Within PET-OMAD-S (machine-learned potential), Zn₆Ru₂Cd₃Ca (space group No. 160) is found to have an isotropic aggregate VS of 2.119 km/s and a ΘD (elastic) of 279.7 K.
Li2Al2Se3Te (space group C2) was studied in r²SCAN, where its mean atomic volume equals 24.8 Å3/atom.
Within r2SCAN+D3(BJ), TaHfSeTe₃ (space group No. 1) is found to have a mean atomic volume of 27.5 Å3/atom.
SnBeGe₂P₄ (space group No. 82) was studied in GGA-PBEsol, where its theoretical band gap equals 0.00 eV.
Within rMS-RPBEl, AlSc₂YN₄ (space group No. 6) is found to have an electron effective mass of 0.70 m_e.
Within r2SCAN+rVV10+SOC, ordered Nb₂Te₀.₇₅S₀.₂₅ (space group No. 107) is found to have a formation enthalpy of -0.46 eV atom⁻¹.
Within HSE, Zr2Si (space group I4/mcm) is found to have a formation enthalpy of -0.87 eV atom⁻¹. When Zr2Si (I4/mcm) is measured, the formation enthalpy is -50 kcal/mol (CuAl2 type, 298 K).
In₆Ir (space group No. 123) (+1.5% equibiaxial strain in (110)) was studied in HSE (remark: doubtful), where its density of electronic states g(E) within roughly 0.2 eV on either side of the Fermi level equals 0.424 states/eV per atom.
Within GGA-PBEsol, Zn₃BeTe₄ (space group No. 115) (+2.4% (100) biaxial strain, out-of-plane dimension fixed) is found to have an E(ε) − E(0) of 11.36 meV per atom and a half-trace of the in-plane stress tensor (compression negative) of 2.728 GPa.
Within LAK, Al₆CoRu₅ (space group No. 123) is found to have a density of electronic states g(E) within roughly 0.4 eV on either side of the Fermi level of 0.653 states/eV per atom.
PtN₂O₂ (space group No. 166) (+4.5% (0001) biaxial strain, out-of-plane dimension fixed) was studied in HSE06+D3, where its theoretical band gap equals 2.71 eV.
scheelite-type scandium vanadate (+1.5% equibiaxial strain in (001)) was studied in vdW-DF2, where its E(ε) − E(0) equals 4.137 meV per atom and its half-trace of the in-plane stress tensor (compression negative) equals 3.804 GPa.
Zn₇HgS₄Se₄ (space group No. 156) was studied in Stillinger-Weber (force field), where its Voigt–Reuss–Hill shear modulus equals 29.26 GPa, its aggregate Young's modulus Y (VRH) equals 77.92 GPa, its elastic modulus C11 equals 111.3 GPa, its elastic modulus C12 equals 57.09 GPa, its elastic modulus C13 equals 56.48 GPa and its elastic modulus C33 equals 132.9 GPa.
GaAuTe₂ (space group No. 122) was studied in BEEF-vdW, where its mean atomic volume equals 32.0 Å3/atom.
Within DD-RSH-CAM, AlGa₂N₃ (space group No. 20) is found to have a theoretical band gap of 4.46 eV. In experiments on AlGa2N3 (alloy, P63mc), the band gap is 4.09 eV (film, photoluminescence peak).
Within HLE17, HfZnN₂ (space group No. 122) is found to have a theoretical direct band gap of 3.303 eV.
Within PET-MAD-S 1.6 (machine-learned potential), Ba₂Zn₂SiAl (space group No. 187) is found to have a compression modulus of 38 GPa.
Cd₆MgSe₆Te (space group No. 160) was studied in DFT-LDA, where its mean atomic volume equals 28.2 Å3/atom.
IrCr₇ (space group No. 139) was studied in GGA-PBEsol (remark: doubtful), where its mean atomic volume equals 11.6 Å3/atom.
ordered Zr₀.₅Ti₀.₅B₂ (space group No. 71) was studied in MS2, where its density of electronic states g(E) within roughly 0.2 eV on either side of the Fermi level equals 0.116 states/eV per atom.
Within HSE, Ag₂NaTlSe₂ (space group No. 164) is found to have a theoretical band gap of 0.70 eV.
Within PET-OMAD-S (machine-learned potential), SnHgCu₂SeSTe₂ (space group No. 1) is found to have an isotropic aggregate VS of 1.734 km/s and a ΘD (elastic) of 196.3 K.
Ag4Al (space group I4/m) was studied in HISS, where its mean atomic volume equals 17.1 Å3/atom.
Within r²SCAN, HgZnCd₂Be₂S₆ (space group No. 8) is found to have a directional harmonic mean hole mass ⟨1/mh*⟩⁻¹ of 0.478 m_e, a highest zone-center phonon frequency of the computed cell of 604.4 cm^-1 and a formation energy referenced to the P3m1 phases of BeCdHgS₃ and BeCdZnS₃ of -0.020 meV per atom.
CsBrF2 (space group P63/mmc) was studied in PBE0-1/3+SOC, where its theoretical direct band gap equals 6.391 eV, its elastic modulus C11 equals 16.83 GPa, its elastic modulus C12 equals 9.33 GPa, its elastic modulus C13 equals 9.90 GPa, its elastic modulus C33 equals 17.47 GPa and its elastic modulus C44 equals -0.25 GPa.
Within GGA-PBEsol, YFrS₂ (space group No. 194) is found to have a minimum optical phonon frequency ω_min at the Γ point (imaginary modes negative) of 37.03 cm^-1, a mean high-frequency relative permittivity of 5.455, a static refractive index n(0) averaged over directions of 2.336 and a birefringence (ne − no) of -0.081.
Within rVV10, antimony trioxide (space group No. 14) (-2.4% equibiaxial strain in (010)) is found to have a minimum optical phonon frequency ω_min at the Γ point (imaginary modes negative) of 30.27 cm^-1.
Within BEEF-vdW, ordered Hg₀.₆Zn₀.₄Te (space group No. 119) (+2.4% strain along [001], no Poisson relaxation) is found to have an E(ε) − E(0) of 2.642 meV per atom and a longitudinal stress in uniaxial tension (+) or compression (−) of 1.036 GPa.
ordered MgS₀.₇₅Te₀.₂₅ (space group No. 8) was studied in PET-OMat-S (machine-learned potential), where its Voigt–Reuss–Hill shear modulus equals 17.42 GPa, its aggregate Young's modulus Y (VRH) equals 46.64 GPa, its Poisson's ratio νH in the Hill approximation equals 0.339, its longitudinal sound velocity vl (polycrystalline) equals 5.239 km/s, its isotropic aggregate VS equals 2.586 km/s and its ΘD (elastic) equals 293.4 K.
Within r²SCAN, Ag2RaSiS4 (space group I-42m) is found to have a directional harmonic mean hole mass ⟨1/mh*⟩⁻¹ of 0.584 m_e.
Within HSE, Ru₂Nb (space group No. 139) is found to have a density of electronic states g(E) within roughly 0.2 eV on either side of the Fermi level of 0.513 states/eV per atom and an average electron speed at the Fermi level of 5.757 10⁵ m/s.
Within PET-OMat-S (machine-learned potential), MnCoCaGe₂ (space group No. 119) (+0.5% equibiaxial strain in (001)) (remark: without LO-TO splitting) is found to have an ω_max(Γ) of 278 cm^-1.